Calculated properties

formula	symmetry	case	functional	result	observed
V5Re2B8	Immm, #71	-	PBE	bulk modulus 304 GPa	-
Rb2ThCl6	Fm-3m, #225	-	r²SCAN+rVV10	modulus of rigidity 7 GPa; Young's modulus E 18 GPa	-
Zr2Fe3Au	P63/mmc, #194	-	r²SCAN	average volume per atom 16 A^3/atom	-
high-temperature cubic RbClO4	-	-	r²SCAN	mass density 2.79 g/cm^3; energy relative to the most stable decomposition products 53 meV/atom; crystal binding energy relative to isolated atoms 2.94 eV atom⁻¹	RbClO4 (Pnma): density = 3.04 g/cm³ (298 K)
TlSbO3	Fd-3m, #227	-	r²SCAN+rVV10	calculated VBM–CBM gap 0.2 eV	-
Ta2NbAu	Ama2, #40	species: O2	r²SCAN	energy released on O2 uptake 8.75 eV per molecule; O2 uptake by weight in the first reaction step 2.5 %	-
NaTlSn2	C2221, #20	-	r²SCAN	net spin moment 0.0 μB per atom	-
BaMg4GeSb2	P4/mmm	element: Ba	PBEsol, harmonic	Ba RMS thermal displacement per Cartesian direction at 298 K from PBEsol 0.146 Å	-
Ba3AsI3 perovskite	-	-	r²SCAN+rVV10	mass density 4.49 g/cm^3; energy relative to the most stable decomposition products 74 meV/atom; crystal binding energy relative to isolated atoms 3.84 eV atom⁻¹	-
Ca2TeI2	P-3m1, #164	-	HSE06	calculated VBM–CBM gap 3.3 eV	-
BaHfSe2S	Pnma, #62	-	r²SCAN+rVV10	mass density 6.38 g/cm^3; energy relative to the most stable decomposition products -2 meV/atom; crystal binding energy relative to isolated atoms 5.50 eV atom⁻¹	-
EuTiNb2N4	P-3m1, #164	-	HSE06	maximum atomic magnetic moment μ_max 6.69 μB; volume magnetization μ0M 0.92 T; magnetic energy difference ΔE = E_other − EFM (lowest-energy other order) 19 meV per magnetic atom	-
BiI3	P42/m, #84	-	PBE	mass density 5.96 g/cm^3; energy relative to the most stable decomposition products 237 meV/atom; crystal binding energy relative to isolated atoms 1.87 eV atom⁻¹	BiI3 (R-3): cohesive energy = 1.62 eV per atom (heats of formation); BiI3 (hexagonal layered, R-3): density = 5.8 g/cm³
Sc2AlO3N	R3m, #160	-	HSE06	calculated VBM–CBM gap 3.5 eV	-
RbKCl2	R-3m, #166	-	r²SCAN+rVV10	mass density 2.49 g/cm^3; energy relative to the most stable decomposition products 5 meV/atom; crystal binding energy relative to isolated atoms 3.37 eV atom⁻¹	K0.5Rb0.5Cl (alloy, rock salt, Fm-3m): density = 2.434 g/cm³ (300 K, X-ray density)
TlIO3	R3m	-	r²SCAN	average volume per atom 19 A^3/atom	-
Li2TeF6	P31m, #157	-	HSE06	calculated minimum direct energy gap 6.06 eV	-
Ba2TiO4	Cmcm	-	r²SCAN	average volume per atom 19 A^3/atom	Ba2TiO4 (P21/c): volume = 17.65 Å³/atom (diffraction)
WBeB2	Cmcm	-	r²SCAN	mass density 10.52 g/cm^3; energy relative to the most stable decomposition products 185 meV/atom; crystal binding energy relative to isolated atoms 6.14 eV atom⁻¹; electronic DOS g(EF) 0.31 per eV per atom	-
TlBr	I41md	-	vdW-DF-cx	mass density 6.75 g/cm^3; energy relative to the most stable decomposition products 46 meV/atom	TlBr (Pm-3m): density = 7.56 g/cm³ (300 K)
(H3O)F	Pnma	-	r²SCAN+rVV10	calculated minimum direct energy gap 7.62 eV	-
K3WOHS4	Pmn21, #31	-	r²SCAN+rVV10	mass density 3.06 g/cm^3; energy relative to the most stable decomposition products -24 meV/atom; crystal binding energy relative to isolated atoms 4.18 eV atom⁻¹	-
GdP	Fm-3m	-	r²SCAN	average volume per atom 24 A^3/atom	-
brucite Mg(OH)2	-	ISPIN = 1	r²SCAN+rVV10	average volume per atom 8 A^3/atom	Mg(OH)2 (P-3m1): volume = 8.20 Å³/atom (diffraction)
AcAlF6	P42/mcm, #132	-	r²SCAN+rVV10	net spin moment 0.0 μB per atom	-
B3O4F	Pna21	-	r²SCAN	net spin moment 0.0 μB per atom	-
BaNi2F6	P4/mmm, #123	-	r²SCAN+U	maximum atomic magnetic moment μ_max 1.74 μB; volume magnetization μ0M 0.00 T; magnetic energy difference ΔE = E_other − EFM (lowest-energy other order) -64 meV per magnetic atom	-
YMnCo4	Cmmm, #65	-	r²SCAN	mass density 7.25 g/cm^3; crystal binding energy relative to isolated atoms 4.49 eV atom⁻¹; electronic DOS g(EF) 0.767 per eV per atom	-
Cs2NaLuCl6	P-3m1, #164	-	r²SCAN+rVV10	average volume per atom 30 A^3/atom	-
AuCl	I41/amd, #141	-	HSE06	average volume per atom 29 A^3/atom	-
O3-NaTiO2	R-3m, #166	-	r²SCAN+U	maximum atomic magnetic moment μ_max 0.68 μB; volume magnetization μ0M 0.00 T; magnetic energy difference ΔE = E_other − EFM (lowest-energy other order) -18 meV per magnetic atom	-
CsSb2BSe5	P-1, #2	-	r²SCAN+rVV10	enthalpy of formation -0.4 eV atom⁻¹	-